compound & space group & system & method & result & experiment \\
\hline
Cu$_{6}$ZnGe & P$\bar{6}$m2, no. 187 & - & PBEsol & lowest optical phonon at the zone centre (negative if imaginary) 104.7 cm⁻¹; resistivity from phonons at 300 K (in the basal plane) 7.911 μΩ cm; resistivity from phonons at 300 K (along c) 5.158 μΩ cm; electron-phonon coupling constant λ 0.279; electrons' mean free path at 300 K 14.22 nm & - \\
calcia (CaO) & - & uniaxial strain ε = +1.6% along [110] & r²SCAN & lowest optical phonon at the zone centre (negative if imaginary) 267.9 cm⁻¹; mean electronic relative permittivity 3.519; long-wavelength refractive index (mean over directions) 1.876 & unstrained CaO (Fm-3m): electronic permittivity 3.28 (square of refractive index), refractive index 1.837 (at 600 nm) \\
Cu$_{3}$AsS$_{4}$ & P$\bar{4}$3m, no. 215 & +2.4% (001) biaxial strain & PBEsol & lowest optical phonon at the zone centre (negative if imaginary) 80.62 cm⁻¹ & - \\
LiYSe$_{2}$ & I4$_{1}$/amd, no. 141 & - & HSEsol+SOC & lowest optical phonon at the zone centre (negative if imaginary) 77.98 cm⁻¹ & - \\
Sr$_{2}$CN$_{2}$F$_{2}$ & P$\bar{3}$m1, no. 164 & ε = +1% along [1$\bar{1}$00], all other strain components zero & r²SCAN & lowest optical phonon at the zone centre (negative if imaginary) 69.67 cm⁻¹ & - \\
YScSi$_{2}$ & Amm2, no. 38 & - & HSE06 & lowest optical phonon at the zone centre (negative if imaginary) 175.6 cm⁻¹ & - \\
Li2ZnSnSe2Te2 & C2 & - & PBEsol & lowest optical phonon at the zone centre (negative if imaginary) 51.19 cm⁻¹ & - \\
YRhAu$_{2}$ & I4/mmm, no. 139 & - & PBEsol & lowest optical phonon at the zone centre (negative if imaginary) 88.59 cm⁻¹; resistivity from phonons at 300 K (in the basal plane) 16.51 μΩ cm; resistivity from phonons at 300 K (along c) 10.44 μΩ cm; electron-phonon coupling constant λ 0.136; electrons' mean free path at 300 K 20.46 nm & - \\
CaCuTeF & P4/nmm, no. 129 & - & HSE06 & lowest optical phonon at the zone centre (negative if imaginary) 52.95 cm⁻¹ & - \\
RbAgF$_{2}$ & R$\bar{3}$m, no. 166 & - & vdW-DF2 & lowest optical phonon at the zone centre (negative if imaginary) 69.99 cm⁻¹ & - \\
K$_{2}$Cd$_{2}$OSe$_{2}$ & C2/m, no. 12 & ε$_{biax}$ = +3% in the (010) plane, all other strains zero & HSE06 & lowest optical phonon at the zone centre (negative if imaginary) 58.35 cm⁻¹ & - \\
Ba$_{6}$InGaO$_{10}$ & I$\bar{4}$2m, no. 121 & -1.5% (001) biaxial strain & PBEsol & lowest optical phonon at the zone centre (negative if imaginary) -32.83 cm⁻¹ & - \\
In2Ga4NP4As & P1 & +1% biaxial strain in the (100) plane & HSE06 & lowest optical phonon at the zone centre (negative if imaginary) 70.97 cm⁻¹ & - \\
Zn$_{4}$SSe$_{2}$Te & P3m1, no. 156 & - & PBEsol & lowest optical phonon at the zone centre (negative if imaginary) 36.18 cm⁻¹; mean lattice thermal conductivity at 300 K 9.629 W/(m K); lattice thermal conductivity across the c axis at 300 K 10.50 W/(m K); lattice thermal conductivity along the c axis at 300 K 7.880 W/(m K); mean lattice thermal conductivity at 300 K with a single isotope of each element 10.02 W/(m K) & - \\
TiPd$_{2}$O$_{6}$ & P$\bar{3}$1m, no. 162 & - & r²SCAN & lowest optical phonon at the zone centre (negative if imaginary) 198.0 cm⁻¹ & - \\
L12 PtNi$_{3}$ & - & +0.5% (001) biaxial strain & PBEsol & lowest optical phonon at the zone centre (negative if imaginary) 157.2 cm⁻¹ & - \\
Rh$_{2}$Cu$_{3}$ & I4/mmm, no. 139 & - & r²SCAN & lowest optical phonon at the zone centre (negative if imaginary) 95.99 cm⁻¹ & - \\
HgMg2S2Se & R3m & - & HISS+SOC & lowest optical phonon at the zone centre (negative if imaginary) 41.16 cm⁻¹ & - \\
CdInGaSe2Te2 & C2 & +1.2% uniaxial strain along [001] & PBEsol & lowest optical phonon at the zone centre (negative if imaginary) 48.16 cm⁻¹ & - \\
As2ClLuO4 & P4/mmm & - & MACE-MPA-0 (machine-learned potential) & lowest optical phonon at the zone centre (negative if imaginary) -216.2 cm⁻¹ & - \\
Sn3Si5GeC3 & Cm & +1.5% biaxial strain in the (001) plane & r²SCAN & lowest optical phonon at the zone centre (negative if imaginary) 102.8 cm⁻¹ & - \\
Ba$_{2}$PdGe & R3m, no. 160 & - & PET-OMat-S (machine-learned potential) & lowest optical phonon at the zone centre (negative if imaginary) 48.69 cm⁻¹ & - \\
Zn$_{5}$S$_{2}$Se$_{2}$Te & Imm2, no. 44 & - & r²SCAN & lowest optical phonon at the zone centre (negative if imaginary) 49.73 cm⁻¹; mean lattice thermal conductivity at 300 K 10.97 W/(m K); mean lattice thermal conductivity at 300 K with a single isotope of each element 11.39 W/(m K) & - \\
Pb$_{3}$Hg$_{5}$S$_{6}$Se$_{2}$ & P3m1, no. 156 & in the unit cell of Cd$_{3}$Hg$_{5}$S$_{6}$Se$_{2}$ & PET-OMat-S (machine-learned potential) & lowest optical phonon at the zone centre (negative if imaginary) -37.58 cm⁻¹ & - \\